rVV10 predicts that CH6BF4N3 (#160) (P = 3 GPa) has a computed VBM–CBM gap of 5.43 eV. As measured, CH6BF4N3 (R3m) at ambient pressure has an optical gap of 6.42 eV (UV transmission cut-off edge).
HSE gives CuMgSe2 (#36) a computed VBM–CBM gap of 0.00 eV.
PBEsol0 gives CuHg2AlTe4 (Pmn21) a computed VBM–CBM gap of 1.51 eV.
r²SCAN predicts that MnPdP (P-62m) (remark: not the ground state) has a computed VBM–CBM gap of 0.00 eV.
HSE12s gives TiCuAl (Imma) a computed VBM–CBM gap of 0.00 eV.
HSE predicts that Ca3W2N6 (#139) (ε_biax = +2% in the (001) plane, all other strains zero) has a computed VBM–CBM gap of 0.00 eV.
WC gives UCoGa5 (P4/mmm) (+2% uniaxial strain along [001]) a computed VBM–CBM gap of 0.00 eV. In experiments on unstrained UCoGa5 (P4/mmm), the band gap is 0 eV (a metal, no gap).
r²SCAN gives Zn2LaAuTe4 (P2/m) (at 3 GPa) a computed VBM–CBM gap of 0.00 eV.